According to r2SCAN, AgBaBiSr in F$\bar{4}$3m, cubic (-2% biaxial strain in the (111) plane) has a volume of 34.1 Å³ per atom.
At the PBEsol level, AlFe$_{5}$Si$_{4}$ in P4/mmm, tetragonal shows a volume of 10.4 Å³ per atom.
As measured, C5H5NO3S (P21/c) has a volume of 10.26 Å³/atom (298 K, diffraction). At the r2SCAN+D3(BJ) level, C$_{5}$H$_{5}$NO$_{3}$S in P2$_{1}$/c, monoclinic shows a volume of 9.5 Å³ per atom.
At the PET-OMAD-S (machine-learned potential) level, Cd3SSeTe in Imm2 shows a volume of 23.1 Å³ per atom.
When SiO2 (P3221) is measured, the volume is 12.58 Å³/atom (298 K, diffraction). At the SevenNet-l3i5 (machine-learned potential) level, SiO$_{2}$ (silica) in Pnma, orthorhombic shows a volume of 8.8 Å³ per atom.
At the MACE-MPA-0 (machine-learned potential) level, Pd3PtTe6 in R3m shows a volume of 24.8 Å³ per atom.
As measured, Ti (P63/mmc) has a volume of 17.66 Å³/atom (diffraction). According to EAM (force field), fcc titanium has a volume of 17.9 Å³ per atom.
According to B3LYP, CrAs$_{2}$ (chromium diarsenide) in P6$_{3}$/mmc, hexagonal has a volume of 17.6 Å³ per atom.
According to MACE-MPA-0 (machine-learned potential), Cu$_{4}$Ni$_{2}$Sb$_{7}$Sn in Pm, monoclinic has a volume of 20.8 Å³ per atom.
At the MACE-MPA-0+D3(BJ) (machine-learned potential) level, HfZrMoTiO8 in P222 shows a volume of 10.9 Å³ per atom.
According to PBEsol, Hf2PdAs4 in P-4m2 has a volume of 18.2 Å³ per atom.
In experiments on unstrained AlPO4 (P3121), the volume is 12.86 Å³/atom (diffraction). At the PBEsol level, AlPO$_{4}$ (aluminum phosphate) in P6$_{4}$22, hexagonal (-2% biaxial strain in the (0001) plane) shows a volume of 14.2 Å³ per atom.